Within DFT (LDA), CdPbSeTe (space group P3m1) is found to have a cell parameter a of 4.300 Å, a unit-cell parameter c of 8.530 Å, a density of 6.396 g/cm3 and a mean nearest-neighbour (NN) spacing of 2.766 Å.

Within DFT-r2SCAN, VReS3Te (space group P3m1) is found to have a calculated bandgap of 0.00 eV.

InN6Sc5 (space group P-3m1) was studied in PET-OMAD-S (machine-learned potential), where its modulus of rigidity (Hill average) equals 133.7 GPa, its Young's modulus (Voigt–Reuss–Hill average) equals 326.8 GPa, its elastic stiffness c11 equals 397.9 GPa, its elastic stiffness c12 equals 101.9 GPa, its elastic stiffness c13 equals 95.50 GPa and its elastic stiffness c33 equals 383.7 GPa.

In experiments on Ir (Fm-3m), the volume is 14.15 Å³/atom (diffraction). Within DFT-r2SCAN, hcp iridium is found to have a mean atomic volume of 14.4 Å³/atom.